With MACE-MPA-0 (machine-learned potential), we obtain for CaCdO2 in P3_121 a formation energy of -2.01 eV per atom.
With DFT-r2SCAN, we obtain for Ga4Al2SbAs5 in C2 a density of states within about 0.4 eV of the Fermi level of 0.327 states/eV per atom and a highest zone-centre vibration of the computed cell of 286.5 cm⁻¹.
With DFT-r2SCAN, we obtain for Hf2CrMn2Fe in C2/m (remark: doubtful) a lowest optical phonon at the zone centre (negative if imaginary) of 136.4 cm⁻¹.
Calculations on rock salt InN in Fm-3m (-2.4% biaxial strain in the (110) plane) with DFT-HSE06 (remark: without LO-TO splitting) yield a highest zone-center phonon of 369 cm⁻¹. In experiments on InN (F-43m), the highest zone-centre phonon is 457 cm⁻¹ (film, Raman scattering).
Calculations on half-Heusler ZrPtSn with PET-OMAD-S (machine-learned potential) yield a shear modulus (Hill average) of 60.97 GPa, a Young's modulus (Hill average) of 158.6 GPa, an elastic constant C11 of 202.8 GPa, an elastic constant C12 of 97.19 GPa, an elastic constant C44 of 67.14 GPa and a Poisson's ratio (Hill average) of 0.300.
With DFT-HSE06, we obtain for Cd3SeC3 in P-6m2 a calculated band gap of 0.00 eV.
Calculations on TiSi in Cmcm with N12-SX yield a density of states within about 0.2 eV of the Fermi level of 0.230 states/eV per atom and a mean Fermi velocity of 4.446 10⁵ m/s.
With DFT-HSE06, we obtain for PtAg3 in Pm-3m (+3% uniaxial strain along [111], other dimensions held) a density of states within about 0.2 eV of the Fermi level of 0.244 states/eV per atom, a mean Fermi velocity of 11.20 10⁵ m/s, an energy relative to the unstrained cell of 8.300 meV/atom and a uniaxial stress, positive in tension of 5.243 GPa.
With DFT (LDA), we obtain for GdYO2F2 in C2/m a largest spin moment on one atom of 6.885 μB.
With DFT-HSE06, we obtain for Na2HgSnCl6 in R3 a calculated smallest direct gap of 2.974 eV and a hole mass (harmonic mean over directions) of 1.241 m_e.
Calculations on Co3Ni5 in P2/m with HISS (remark: doubtful: the cell isn't fully relaxed) yield a magnetic moment of 1.28 μB per atom.
Calculations on Si5C in Imm2 with optB88-vdW yield a calculated band gap of 0.00 eV.
With DFT-r2SCAN, we obtain for TaTi2N3 in Amm2 a volume of 10.1 Å³ per atom.
With DFT-PBEsol, we obtain for Li2CaGeSe2S2 in Fmm2 a transverse speed of sound in a polycrystal of 2.349 km/s and an elastic Debye temperature of 284.3 K.
Calculations on Gd3GaO in P-4m2 with DFT-PBEsol yield an elastic constant C44 of 43.74 GPa, a highest zone-centre vibration of the computed cell of 432.4 cm⁻¹, a largest spin moment on one atom of 6.904 μB, a Poisson's ratio (Hill average) of 0.253, a longitudinal speed of sound in a polycrystal of 4.171 km/s and a transverse speed of sound in a polycrystal of 2.399 km/s.
Calculations on Fe2GaB2 in Cmmm with r2SCAN+rVV10 yield a density of states within about 0.2 eV of the Fermi level of 0.186 states/eV per atom, a spin polarisation near the Fermi level of 24.49 % and a largest spin moment on one atom of 1.610 μB.